Computed values

crystal; space group; system; functional; remark; mean atomic volume [Å³/atom]; experiment
K2Sn2Se5S; P1; -; DFT-r2SCAN; -; 31.5; -
sphalerite-type CdSe; -; -1% (110) biaxial strain; r2SCAN-L; -; 29.0; unstrained CdSe (P63mc): volume 28.05 Å³/atom (diffraction)
Sc2GaN3; P21/m; -; DFT-r2SCAN; -; 10.8; -
CuGa2AsTe2; I-4m2; -; DFT-PBEsol; -; 25.4; -
MgYPdAg; F-43m; -; DFT-HSE06; -; 20.3; -
BaRu2O6; P-31m; -; PET-OMat-S (machine-learned potential); -; 15.3; -
MgZnSe2; R3m; -; DFT-PBEsol; -; 24.2; -
Fr5CuO2Te; P4/mmm; -1% (110) biaxial strain; HISS; -; 39.1; -
MgCd5Pt4Au2; I4/mmm; -; MS0; -; 16.9; -
Ni8Al3C; P422; -; PET-OMat-S (machine-learned potential); -; 11.4; -
La4Pd2Zn2BC; I4/mmm; -2.4% [100] uniaxial strain; PET-MAD-S 1.6 (machine-learned potential); -; 23.0; -
Rb4HI3; Cmmm; -; DFT-PBEsol; -; 44.1; -
CdF2; P3m1; -; DFT (LDA); -; 12.8; CdF2 (Fm-3m): volume 13.03 Å³/atom (diffraction)
Ti4Ta4CrMo; P-1; -; SOGGA11; -; 17.4; -
FeTe5; C2/m; -; DFT-HSE06; doubtful; 30.6; -
BaYTe2; R-3m; -; DFT (LDA); -; 32.8; -
LaPtSbO6; P312; +0.8% (0001) biaxial strain; MACE-MPA-0 (machine-learned potential); -; 14.4; -
ZnV2N4; Fd-3m; -; DFT-PBEsol; -; 9.8; -
TaRh; P21/m; -; DFT-r2SCAN; -; 15.8; -
Ti2BiAs3; Fmm2; -; DFT-HSE06; -; 18.4; -
Zr4Rh4Bi3Sb; P-43m; -; DFT-r2SCAN; -; 21.6; -
AlN; F-43m; +1.5% biaxial strain in the (001) plane; WC; -; 10.7; unstrained AlN (P63mc): volume 10.43 Å³/atom (diffraction)
MgGa4O7; C2/c; P = 6 GPa; MACE-MPA-0+D3(BJ) (machine-learned potential); -; 11.9; -
VMo2CrO6; R3; P = 6 GPa; DFT-HSE06; -; 9.4; -
HfTiC; Pmn21; -; optB86b-vdW; -; 14.7; -
Mn2NiPt9; P-3m1; +0.8% (0001) biaxial strain; DFT-PBEsol; -; 14.5; -
MgIn2SnAs4; I-42m; -; DFT-PBEsol; -; 27.8; -
NiPd3In2; P-3m1; -; DFT-PBEsol; -; 15.6; -
Hf4PtPd; P4/mmm; +2.4% [001] uniaxial strain; PET-OMAD-S (machine-learned potential); -; 19.0; -
Y2TiAl9; P-3m1; -; MS-B86bl; -; 18.1; -
HfTi3C4; Cmmm; -; DFT-PBEsol; -; 10.5; -
Sc6O; P-31m; at 2 GPa; DFT-r2SCAN; -; 20.4; -